Calculated properties

Ru$_4$CsAs$_3$ (space group P4/mmm, #123) by HSE -> computed band gap 0.00 eV
cadmium diiodide (space group R$\bar{3}$m, #166) by HSE -> computed band gap 3.23 eV [measured: CdI2 (phase not stated): band gap 3.1 eV (bulk)]
La2Pd2Pb (space group P4/mbm) by r²SCAN -> computed band gap 0.00 eV
double perovskite caesium sodium bismuth chloride by HSE -> computed band gap 4.69 eV [measured: optical gap 3.1 eV (powder, diffuse reflectance)]
BaTeO3 (space group P21/m) by HSE -> computed band gap 3.63 eV [measured: optical gap 3.8 eV (from a Tauc plot for direct transitions, at an unstated temperature, by diffuse reflectance, on a powder)]
Sn$_3$CuRu$_2$Nb$_3$ (space group Imm2, #44) by HSE -> computed band gap 0.67 eV
AlNi$_5$ (space group P2/m, #10) by GGA-PBE -> computed band gap 0.00 eV
IrAsSe (space group P2$_1$3, #198) by HSE -> computed band gap 2.09 eV
BaSi2P2ON6 (space group Pmn21) by HSE -> computed band gap 6.01 eV
Lu3Y2Pt2Sn (space group I-42m) by r²SCAN -> computed band gap 0.00 eV
Be$_3$Ba$_2$O$_5$ (space group P321, #150) by HSE -> computed band gap 4.51 eV
potassium hexafluorobromate(V) (space group R$\bar{3}$m, #166) by HSE -> computed band gap 5.00 eV
BaNaSb (space group Pnma, #62) by HSE -> computed band gap 1.38 eV
HfSi$_2$PoO$_8$ (space group I$\bar{4}$m2, #119) by HSE06 with spin-orbit coupling -> computed band gap 3.90 eV
La2I3Br3 (space group P-6) by HSE -> computed band gap 3.76 eV
PdPtAg (space group Imm2) by r²SCAN -> computed band gap 0.00 eV
Mg$_2$PoSe (space group I$\bar{4}$2d, #122) by r2SCAN+rVV10 -> computed band gap 2.14 eV
MgGa2Se4 (space group I-42m) by HSE06+D3 -> computed band gap 2.28 eV [measured: MgGa2Se4 (defect chalcopyrite-like, tetragonal, I-4): band gap 2.96 eV (powder, 300 K, UV-Vis-NIR diffuse reflectance)]
IrThCa (space group Cmcm, #63) by r2SCAN+rVV10 -> computed band gap 0.00 eV
B$_4$TeSe$_3$ (space group Pm, #6) by HSE06+D3 -> computed band gap 2.25 eV
Ti$_2$PbBaO$_6$ (space group P4mm, #99) by HSE -> computed band gap 2.86 eV
NaInS2 (space group R-3m) by r²SCAN -> computed band gap 2.31 eV [measured: band gap 2.3 eV]
WLi$_2$S$_4$ (space group I$\bar{4}$2m, #121) by HSE -> computed band gap 2.60 eV
ThPtAu2 (space group Pmmn) by r²SCAN -> computed band gap 0.00 eV